| Formula | Space group | System | Functional | Volume [Å³/atom] | expt. |
|---|---|---|---|---|---|
| KCaICl2 | #63 | - | r²SCAN+rVV10 | 31.3 | - |
| HCl phase III | - | - | r²SCAN | 19.8 | volume 19.77 Å³/atom (diffraction) |
| C54 TiGe2 | Fddd | - | r²SCAN | 15.8 | volume 15.97 Å³/atom (diffraction) |
| SrTl2 | #194 | - | r²SCAN | 31.4 | volume 30.53 Å³/atom (diffraction) |
| ZrSiH | #63 | - | r²SCAN | 12.4 | - |
| BaSrO2 | R-3m | - | HSE06 | 19.1 | - |
| Sr2PdC3 | #156 | - | r²SCAN | 21.1 | - |
| CsRhSeS | R3m | - | r²SCAN+rVV10 | 23.6 | - |
| Cs2HfTe3 | #12 | - | r²SCAN+rVV10 | 47.6 | - |
| Cs2IrInH6 | #225 | - | r²SCAN+rVV10 | 16.1 | - |
| RhSbTe | #14 | - | r²SCAN | 23.2 | - |
| CaLa3Bi3Te | Pm-3m | - | r²SCAN | 36.0 | - |
| K2SnI4 | #12 | - | r²SCAN+rVV10 | 46.8 | - |
| MgTl3 | Imm2 | - | r²SCAN | 27.4 | - |
| Zr4PdAl | #97 | - | r²SCAN+rVV10 | 20.3 | - |
| Mg3O2(OH)2 | #164 | - | r²SCAN+rVV10 | 8.4 | - |
| HfNF | P21/c | - | HSE06 | 12.5 | - |
| PbGa2Br4 | #65 | - | r²SCAN+rVV10 | 33.4 | - |
| CsK2Cu3As2 | #166 | - | r²SCAN+rVV10 | 25.3 | - |
| Cs2CdZrSe4 | #70 | - | r²SCAN | 38.0 | - |
| Zn2Al3Sb3Se2 | #5 | - | HSE06 | 26.8 | - |
| Ru2PtBe | #99 | - | PBEsol | 12.3 | - |
| WO2 | P63/mmc | - | r²SCAN+U | 12.0 | WO2 (P21/c): volume 11.09 Å³/atom (diffraction) |
| ZnCl2 | I4/mcm | - | rev-vdW-DF2 | 27.5 | ZnCl2 (P21/c): volume 25.33 Å³/atom (diffraction) |
| KMgHg2P | #129 | - | r²SCAN+rVV10 | 24.5 | - |
| Sr2WO5 | #15 | spin polarization neglected | r²SCAN | 13.6 | - |
| BaPtGa | #62 | - | PBE | 26.7 | - |
| HfTa3C4 | #166 | - | r²SCAN | 11.4 | - |
| Al2CF2 | I-4m2 | - | r²SCAN+D4 | 12.2 | - |
| BaSrPb | #62 | - | HSE06 | 42.6 | - |
| InPo | #225 | - | r²SCAN+rVV10 | 32.1 | - |
| LaAlSiH | #156 | - | r²SCAN | 17.8 | - |